Computed values

Zr2ScTlO6 in Amm2, orthorhombic; PBEsol; crystallographic density Dx 4.582 g/cm³; average nearest-neighbor distance 2.021 Å; lattice parameter a 7.280 Å; b-axis length 6.022 Å; lattice constant c 8.726 Å; mean distance between the scandium site and the 5 closest atoms 2.054 Å
CoCu3 in Fm-3m, cubic, cell parameters taken from Cu3Al; r2SCAN; net magnetization 0.5 Bohr magnetons per atom
D023 zirconium trialuminide; PBE (remark: doubtful: it includes the strain energy of another functional's geometry); enthalpy of formation -0.5 eV per atom [experiment: formation enthalpy = -196 kJ/mol (Knudsen effusion)]
CoH in Fm-3m; r2SCAN (remark: without LO-TO splitting); highest-frequency Γ mode without LO–TO splitting 677 1/cm
In3Al2P5 in R3m, +2.4% uniaxial strain along [0001]; GFN1-xTB (tight binding); volume per atom 25 Å^3/atom
MoZrN2 in P-3m1, trigonal; PBEsol; lattice parameter a 2.936 Å; lattice constant c 5.808 Å; crystallographic density Dx 8.244 g/cm³; average nearest-neighbor distance 2.206 Å
TaZrYLu in Pmm2, orthorhombic, biaxial ε∥ = -2.25%, (001) plane; optB88-vdW; near-Fermi-level density of states (DOS, window half-width ≈ 0.2 eV) 1.091 states/eV per atom; average Fermi velocity 2.477 10⁵ m/s; E_strained − E_unstrained 11.44 meV atom⁻¹; mean in-plane stress (negative in compression) -3.175 GPa
α-nickel(II) sulfide in P6_3/mmc, hexagonal; revPBE; volume per atom 14 Å^3/atom [experiment: volume = 13.60 Å³/atom (diffraction)]
B2AsSb in R3m, +2% uniaxial strain along [0001], other dimensions held; PBEsol; average nearest-neighbor distance 2.131 Å; shortest Sb–neighbor distance in the first coordination shell 2.206 Å; largest Sb–ligand distance in the first coordination shell 2.303 Å
Ce2NAs in P3m1, trigonal; PET-OMat-S (machine-learned potential) (remark: without LO-TO splitting); highest-frequency Γ mode without LO–TO splitting 321 1/cm
In8SeS4Te3 in Cmm2, orthorhombic, +1.5% [001] uniaxial strain; PBEsol; E_strained − E_unstrained 0.576 meV atom⁻¹; tension-positive uniaxial stress 0.489 GPa
Ti2NbC2N in I4mm, -3% uniaxial strain along [100]; PET-OMAD-S (machine-learned potential); E_strained − E_unstrained 12.29 meV atom⁻¹; tension-positive uniaxial stress -13.14 GPa